CaTi2SnO6 (P4/mmm) by PBEsol -> density 5.005 g/cc, mean nearest-neighbor separation 2.095 Å, a-axis lattice constant 5.478 Å, lattice constant c 3.875 Å, mean Ca-site bond distance (CN = 12) 2.723 Å
Cs$_3$MgCl$_5$ (I4/mcm) by PBEsol -> density 3.261 g/cc, mean nearest-neighbor separation 2.829 Å, a-axis lattice constant 9.103 Å, lattice constant c 14.76 Å, mean Mg-site bond distance (CN = 4) 2.321 Å
La$_2$FeTiS$_6$ (Fm$\bar{3}$m) by PBEsol -> density 5.085 g/cc, mean nearest-neighbor separation 2.419 Å, a-axis lattice constant 9.084 Å, mean Fe-site bond distance (CN = 6) 2.204 Å
Mo7Rh3 (P3m1) by PBEsol -> density 10.92 g/cc, mean nearest-neighbor separation 2.686 Å, a-axis lattice constant 2.737 Å, lattice constant c 22.98 Å, mean Mo-site bond distance (CN = 12) 2.783 Å
CdSiS$_2$ (P$\bar{6}$m2) by rev-vdW-DF2 -> density 3.852 g/cc, mean nearest-neighbor separation 2.378 Å, a-axis lattice constant 4.094 Å, lattice constant c 12.15 Å, mean radius of the first coordination shell around the sulfur site 2.470 Å
BaFeF$_4$ (Cmc2$_1$) by PBEsol -> density 4.975 g/cc, mean nearest-neighbor separation 2.124 Å, a-axis lattice constant 4.241 Å, lattice parameter b 14.82 Å, lattice constant c 5.717 Å, mean Fe-site bond distance (CN = 4) 2.032 Å; vs experiment: density 4.74 g/cm³, a = 4.24, b = 14.873, c = 5.834 Å (diffraction, on the paper's own axes)
tetragonal CaO$_2$ (I4/mmm) by PBE -> density 3.118 g/cc, mean nearest-neighbor separation 1.824 Å, a-axis lattice constant 3.286 Å, lattice constant c 7.111 Å, mean Ca-site bond distance (CN = 10) 2.515 Å; vs experiment: density 3.23 g/cm³, a = 3.54, c = 5.91 Å (C11)
PaIr$_3$ (Pm$\bar{3}$m), biaxially strained by +2.4% in the (001) plane by r2SCAN -> density 19.47 g/cc, mean nearest-neighbor separation 2.878 Å, shortest center-to-vertex distance in the Pa coordination polyhedron 2.878 Å, maximum first-shell bond length around protactinium 2.942 Å, strain perpendicular to the (001) plane -2.075 %